With optB88-vdW, we obtain for Zr2SeS [#7] a reflectance R at λ = 589 nm of 47.68 %, a refractive index at a wavelength of 589 nm of 3.157 and an Im(ñ) at 589 nm of 2.618.

Calculations on substitutional In on the Ge site in Fe3Co4Ge2 [#164] (1/8 substitution) with DFT-PBEsol yield a DOS near E_F (about ±0.4 eV) of 0.799 states/eV per atom, a spin polarisation near the Fermi level of -45.41 %, a net spin magnetisation per cell of 50.11 Bohr magnetons and a maximum site-projected spin moment of 2.797 Bohr magnetons.

Calculations on Te substituting for Se (site 2 of 2) in Cd3SSe2 [P31m] (1 in 12) with DFT-PBEsol yield a substitutional energy of 0.4 eV.

Calculations on a sheet of MgMoF6 [C2/m] (1 layer) with rVV10 yield a maximum site-projected spin moment of 1.690 Bohr magnetons.

Calculations on substitutional Cu on the Ti site (site 2 of 2) in gamma-Ti3O5 (1/12 substitution) with DFT-r2SCAN yield a lattice parameter along the a axis of 10.09 angstrom, a lattice constant b of 5.050 angstrom, a unit cell dimension c of 7.104 angstrom, a ⟨d⟩ from the doped site to its 6 NNs of 2.215 angstrom and a volume change per atom of -0.153 %.

With vdW-DF-cx, we obtain for substitutional Ta on the Nb site in ScNbO4 [#30] (1/8 substitution) a calculated maximum gap around the Fermi energy of 3.360 eV and a calculated HOMO-LUMO energy gap ΔE_HL of 3.360 eV. In the lab, undoped ScNbO4 (monoclinic wolframite-type, P2/c) shows a band gap of 4.8 eV (powder, UV-vis diffuse reflectance).

Calculations on the neutral Ti vacancy (site 1 of 3) in MgTi5Ni6 [#12] (24-atom supercell, elemental reference states) with PET-OMat-S (machine-learned potential) yield a defect formation enthalpy ΔH_f of 0.9 eV.

With r2SCAN+SOC, we obtain for Ca2Pt2In [C2/c] a DOS near E_F (about ±0.4 eV) of 0.364 states/eV per atom.

Calculations on a (010) slab of Pb6S2SeTe3 [#12] (6.6 Å thick film) with DFT-PBEsol yield an E_surf of 0.6 J/m2.

With DFT (LDA), we obtain for substitutional Sn on the Si site (site 1 of 2) in two-layer pseudowollastonite (CaSiO3) (1/6 substitution) (remark: doubtful: it includes the strain energy of another functional's geometry) a substitutional energy of 5.5 eV.

Calculations on Pd7BiTe2 [#139] with DFT-PBEsol yield a bulk modulus B of 132 GPa.

Calculations on a (0001) slab of MgNi3 [#194] (6.2 Å thick film) with DFT (LDA) (remark: doubtful) yield a net magnetic moment μ of 0.3 Bohr magnetons per atom.